Simulation summary

crystal; symmetry; system; functional; remark; result; lab value
Cs2PtF4Cl2; I4/mmm, no. 139; -1% [001] uniaxial strain; r²SCAN+SOC; -; "ΔE vs. the undeformed cell 0.140 meV/atom; σ (uniaxial, tension positive) -0.199 GPa"; -
Sr-Ca-La-Pt compound SrCaLa2Pt8; C2/m, no. 12; -; r²SCAN+SOC; -; ΔE_f -0.9 eV per atom; -
GaBiO4 (gallium bismuth oxide); Cmmm, no. 65; -; PBEsol; without LO-TO splitting; highest Γ-point phonon frequency 675 cm-1; -
Sn5Si2C; P3m1, no. 156; -; r²SCAN; without LO-TO splitting; highest Γ-point phonon frequency 688 cm-1; -
ScRu3B2; P6/mmm; -; GAM; -; DOS near E_F (about ±0.2 eV) 0.642 states/eV per atom; -
ZrS (zirconium sulfide); P4/nmm, no. 129; biaxial ε_∥ = +1.6%, (110) plane; HSE06; doubtful; avg. Fermi velocity v_F 5.110 10⁵ m/s; -
Sr2CuSi (strontium copper silicide); Amm2, no. 38; -; MACE-MPA-0 (machine-learned potential); -; bulk modulus K 32 GPa; -
LiMgSeI; R3m; -; PBEsol; -; ΔE_f -1.2 eV per atom; -
LiF (lithium fluoride); -; biaxial ε_∥ = -1.6%, (110) plane; HSE06+BSE; -; "E_b^exc of the direct-exciton ground state 2.124 eV; lowest bright exciton energy 9.509 eV; refractive index at 589 nm including excitonic effects 1.480"; unstrained LiF (Fm-3m): exciton binding = 1.6 eV (an estimate from experimental data aided by calculation), refractive index = 1.39 (average index)
InGaAl2N4 (indium gallium aluminum nitride); P-42m, no. 111; under 2.5 GPa; r²SCAN; -; V/N 12 Å^3/atom; -
Na2SnF6 (sodium tin fluoride); P-31m, no. 162; -; r²SCAN; -; "lattice parameter a 5.430 Å; unit-cell parameter c 4.741 Å; ρ 3.822 g/cm³; nearest-neighbor distance averaged over all atoms 2.045 Å; avg. NN distance (F) 1.978 Å"; Na2SnF6 (tetragonal): density = 3.64 g/cm³
CoCuAg8; Cmmm; -; PBEsol+SOC; not the ground state; "DOS near E_F (about ±0.2 eV) 0.550 states/eV per atom; max. atomic spin moment m_s 1.577 μ_B; max. abs. orbital moment on a single atom 0.180 μ_B"; -
scheelite HfGeO4; -; -; SevenNet-l3i5 (machine-learned potential); -; V/N 11 Å^3/atom; volume = 10.34 Å³/atom (diffraction)
InMoO4F; C2/m; +3% uniaxial strain along [001], other dimensions held; PBEsol; without LO-TO splitting; highest Γ-point phonon frequency 973 cm-1; -
Si-III; -; biaxially strained by +1.5% in the (110) plane, cell otherwise fixed; spline MEAM (force field); -; lowest Γ-point phonon frequency excluding acoustic modes (imaginary reported as negative) -80.95 cm-1; -
Sn2SiGe5; Cm; +3% biaxial strain in the (001) plane; r²SCAN; -; V/N 26 Å^3/atom; -
BaBi2Al2O7 (barium bismuth aluminum oxide); R32, no. 155; biaxially strained by +1.5% in the (0001) plane, cell otherwise fixed; HSE06; -; theoretical E_gap 4.7 eV; -
Sc2BiSbO8; Immm, no. 71; -; MACE-MPA-0 (machine-learned potential); -; V/N 13 Å^3/atom; -
ordered AlAs0.5Sb0.5; I-42d, no. 122; -; LDA; -; Debye temperature from elastic constants 337.6 K; -
FeCo; Amm2; -; PBEsol+DMFT; -; "maximum long-time d-shell magnetic moment in the paramagnetic phase 0.679 μ_B; maximum instantaneous local moment of a d shell 1.958 μ_B; m*/m_band 1.755"; -
Ta-Mo-Pt compound TaMo2Pt; Ama2, no. 40; -; r²SCAN; -; V/N 16 Å^3/atom; -
AlBN2; P-4m2, no. 115; biaxial ε_∥ = +0.75%, (110) plane; PET-MAD-S 1.6 (machine-learned potential); without LO-TO splitting; highest Γ-point phonon frequency 952 cm-1; -
CuInAl2Ga2O8; Imm2, no. 44; -; MACE-MPA-0 (machine-learned potential); -; "Hill shear modulus 63.63 GPa; Hill-averaged Young's modulus 168.8 GPa; highest Gamma-point phonon wavenumber of the calculated cell 694.4 cm-1; formation energy referenced to the F-43m phases of CuInAl4O8 and CuInGa4O8 4.621 meV/atom; ν_VRH 0.326; polycrystalline longitudinal sound velocity 6.698 km s⁻¹"; -
SrWO4 (strontium tungsten oxide); P2/c, no. 13; -; PBEsol; -; theoretical minimum vertical band gap 3.386 eV; -
NbCo2Zn; Fm-3m; +2.4% biaxial strain in the (001) plane; PET-OMat-S (machine-learned potential); -; lowest Γ-point phonon frequency excluding acoustic modes (imaginary reported as negative) 185.0 cm-1; -
Sc6ZnGeN8; P-42m, no. 111; -; PBEsol; -; ε(0) 13; -
In4GaAsSb4; R3m; at 3 GPa; HISS; -; V/N 30 Å^3/atom; -
AgPCO; P21/m; -; r²SCAN+D3(BJ); -; V/N 19 Å^3/atom; -
Y-Ag compound YAg2; I4/mmm, no. 139; -; PET-OMAD-S (machine-learned potential); -; ΔE_f -0.3 eV per atom; formation enthalpy = -79.8 kJ/mol, or -0.2757 eV/atom (high-temperature direct synthesis calorimetry)
NbNiPt; C2/c; +1.5% biaxial strain in the (001) plane; PBEsol+DMFT; -; theoretical E_gap 0.0 eV; -
Y6InAgZn4; I4/mmm; -; PET-MAD-S 1.6 (machine-learned potential); -; ΔE_f -0.4 eV per atom; -
Hf2SiGe3N8; C2/m; -; PBEsol; -; ΔE_f -0.6 eV per atom; -